First-principles data

Crystal, Space group, System, Functional, Remark, Result, experiment
rhombohedral BaO₃Ti, -, under uniaxial strain of +0.8% in the [0001] direction, rigid-ion Morse (force field), doubtful, "energy relative to the unstrained cell 0.766 meV/atom; uniaxial stress, positive in tension 2.416 GPa", -
MoNbS3Se, Pm, -, PBEsol, -, density of states within about 0.2 eV of the Fermi level 0.488 states/eV per atom, -
Ga2AlP2N, P3m1, -0.5% biaxial strain in the (11-20) plane, PBEsol, -, strain normal to the (11-20) plane 0.406 %, -
O₄SiTi, I4̄, +0.5% biaxial strain parallel to (110), PBE, -, strain normal to the (110) plane -0.738 %, -
ordered Ba₀.₅Sr₀.₅HfO₃, P4/mmm, P = 6 GPa, r2SCAN, -, lattice constant a 4.091 Å; lattice constant c 8.182 Å; density 8.220 g/cm³; mean distance to the nearest neighbour 2.206 Å; shortest distance from Hf to its first shell of neighbours 2.020 Å; longest distance from Hf to its first shell of neighbours 2.071 Å, -
Hf₈O₁₃, R3̄, -, PBE, doubtful, mean electron effective mass 0.72 electron masses, -
ordered Cd₀.₅Zn₀.₅Ge₂O₅, Amm2, -2.4% biaxial strain parallel to (001), r2SCAN, doubtful, hole mass (harmonic mean over directions) 1.278 m_e, -
BiNaO₆Ti₂, P4mm, +1.5% biaxial strain parallel to (001), SevenNet-l3i5+D3(BJ) (machine-learned potential), -, volume 12.3 Å³ per atom, -
Ge11C, Cm, -, GFN1-xTB (tight binding), -, volume 22.3 Å³ per atom, -
ordered TaPtS₀.₅Se₃.₅, Pm, +2.25% biaxial strain parallel to (001), optB88-vdW, -, calculated band gap 0.00 eV, -
ordered In₀.₅Ga₀.₅S₀.₅Se₀.₅, -, 2D form, r2SCAN+D3(BJ), -, electron affinity 4.26 eV, -
PtPd2NiSi4, Pm, -, PET-OMat-S (machine-learned potential), -, formation energy -0.54 eV per atom, -
GaAsP2Te6, R3, -, rVV10, -, shear modulus (Hill average) 10.70 GPa; Young's modulus (Hill average) 27.99 GPa; elastic constant C11 48.67 GPa; elastic constant C12 23.21 GPa; elastic constant C13 14.54 GPa, -
CuZr, Pm-3m, "+3% biaxial strain in the (111) plane, other dimensions held", revPBE, -, net magnetic moment 0.25 μB per atom, -
ordered Cd₀.₅Zn₀.₅Sc₂O₄, F4̄3m, -, PBE, -, calculated band gap 3.11 eV, -
O₆Pb₂ScTa, Amm2, -, LDA, -, calculated band gap 2.77 eV, -
Al₂CoRu, P2₁, +3% biaxial strain parallel to (100), LDA, -, longest distance from Ru to its first shell of neighbours 2.972 Å; strain normal to the (100) plane -2.675 %, -
ordered Mo₀.₂₅W₀.₇₅S₂, Imm2, +0.8% biaxial strain parallel to (001), PBE+D3(BJ), -, calculated band gap 0.89 eV, "Mo0.25W0.75S2 (alloy, P63/mmc): optical gap 1.9 eV (1 layer, reflectance contrast at room temperature)"
BiK₂O₆Ta, Fm3̄m, -, PBE+U, without LO-TO splitting, highest zone-center phonon frequency 767 cm⁻¹, -
SSeW, -, "2D form, +1.5% uniaxial strain along the shortest lattice vector", PW91, -, calculated smallest direct gap 1.763 eV, -
Cs₂F₃H₃Pt, Fmm2, -, r2SCAN, doubtful, hole mass (harmonic mean over directions) 3.305 m_e, -
Si3GeN4SeO, P1, -, PBEsol0, -, calculated smallest direct gap 5.639 eV, -
Cd₅S₅SeZn, P31m, -, PBEsol, -, elastic constant C13 44.27 GPa; elastic constant C33 101.2 GPa; elastic constant C44 16.27 GPa; Poisson's ratio (Hill average) 0.361; longitudinal speed of sound in a polycrystal 4.186 km/s; transverse speed of sound in a polycrystal 1.952 km/s, -
AsAuCa, P6₃/mmc, +2% biaxial strain parallel to (101̄0), PBEsol, -, lattice constant c 8.016 Å; density 7.707 g/cm³; mean distance to the nearest neighbour 2.751 Å; shortest distance from Au to its first shell of neighbours 2.535 Å; longest distance from Au to its first shell of neighbours 2.545 Å; strain normal to the (10-10) plane -1.320 %, "unstrained AsAuCa (hexagonal, P63/mmc): a = 4.378, c = 7.939 Å (powder XRD)"
BN, P6̄m2, +1.6% biaxial strain parallel to (0001), GFN1-xTB (tight binding), -, calculated smallest direct gap 3.847 eV, "BN (hexagonal (layered), P63/mmc): smallest direct gap 6.42 eV (film, 300 K, photocurrent excitation spectroscopy)"
As₂MgO₅, Cmcm, -, MACE-MPA-0 (machine-learned potential), -, volume 12.3 Å³ per atom, -
zinc-blende CdS, -, -, PBEsol, -, shear modulus (Hill average) 17.63 GPa; Young's modulus (Hill average) 48.27 GPa; elastic constant C11 74.37 GPa; elastic constant C12 54.95 GPa; elastic constant C44 26.27 GPa, "CdS (P63mc): Young's modulus 45 GPa; CdS (hexagonal, P63mc): shear modulus 15 GPa (293 K, polycrystal average from single-crystal data)"
2H-Se₂W, -, "biaxially strained by -4.5% in the (0001) plane, cell otherwise fixed", GW (G0W0 from PBE), -, calculated smallest direct gap 1.770 eV, "unstrained Se2W (2H, P63/mmc): smallest direct gap 1.71 eV (77 K, A exciton transition energy, exciton binding not added)"
GaN₄Y₃, R3̄m, -, B3LYP, -, calculated band gap 2.12 eV, -
GeSi₁₁, Cm, -, PET-MAD-S 1.6 (machine-learned potential), -, formation energy 0.00 eV per atom, -
TaSbO5, P1, P1 order with 67% unlike pairs, HSE06@PBE, -, calculated band gap 3.60 eV, -
InAl2P2As, P3m1, +2.25% shear strain between [1-100] and [11-20], GW (G0W0 from PBE), -, calculated band gap 1.05 eV, -